Computed values

Crystal & Symmetry & System & Method & Remark & Result & experimental value \\
\hline
monoclinic Te2SeSO8 & Cm & -2.4% uniaxial strain along [100], other dimensions held & DFT-HSE06 & - & calculated VBM–CBM gap 4.19 eV & - \\
UReB$_3$ (uranium rhenium boride) & No. 194 & [11$\bar{2}$0] axis strained by +2.4%, remaining dimensions unchanged & DFT-r2SCAN & without LO-TO splitting & maximum zone-center phonon frequency (no LO-TO splitting) 923 1/cm & - \\
Ga$_3$AsTe$_3$ & No. 160 & at 6 GPa & DFT-HSE06 & - & average DOS within approximately ±0.2 eV of the Fermi level 0.260 states/eV per atom & - \\
ordered Sn$_{0.5}$Ge$_{0.5}$N & No. 166 & - & PET-OMat-S (machine-learned potential) & - & K$_0$ 127 GPa & - \\
CO2-III & Cmce & at 4 GPa & r²SCAN+rVV10 & - & average electron effective mass 1.18 m_e & - \\
intermetallic NiPd$_3$Au$_2$Sn$_8$ & No. 6 & - & PET-OMat-S (machine-learned potential) & - & K$_0$ 78 GPa & - \\
Mn$_3$NiSi$_4$ (manganese nickel silicide) & No. 146 & - & DFT-PBEsol & - & formation energy from the elements -0.57 eV per atom & - \\
LiNbIrIn & F-43m & - & vdW-DF-C09 & - & average electron effective mass 0.30 m_e & - \\
ordered Cs$_{0.5}$K$_{2.5}$P & No. 156 & - & rev-vdW-DF2 & doubtful: the gap is so narrow that the bands may be crossed or inverted & calculated minimum direct band gap 0.246 eV & - \\
orthorhombic Fe2CoCuB4 & Imm2 & - & DFT-PBEsol & - & average volume per atom 7.9 A^3/atom & - \\
intermetallic MnTaMoIr & No. 216 & - & MS-B86bl & doubtful & net magnetization 0.77 μB per atom & - \\
chalcopyrite AgGaS2 & I-42d & - & DFT-PBEsol & doubtful: two programs disagree under PBEsol & calculated VBM–CBM gap 0.95 eV & band gap = 2.56 eV \\
ScInSeTe$_2$ & No. 166 & - & r²SCAN+D3(BJ) & - & average DOS within approximately ±0.2 eV of the Fermi level 0.158 states/eV per atom & - \\
Ga$_7$NP$_3$As$_3$ & No. 160 & at 4.5 GPa & MACE-MPA-0 (machine-learned potential) & - & average volume per atom 19.7 A^3/atom & - \\
rocksalt InN & - & (001) plane strained biaxially by -2.4%, remaining dimensions unchanged & SevenNet-l3i5 (machine-learned potential) & without LO-TO splitting & maximum zone-center phonon frequency (no LO-TO splitting) 348 1/cm & InN (F-43m): highest zone-centre phonon = 457 cm⁻¹ (film, Raman scattering) \\
NiAs-type ZrTe & P63/mmc & - & DFT (LDA) & - & average DOS within approximately ±0.2 eV of the Fermi level 0.350 states/eV per atom & - \\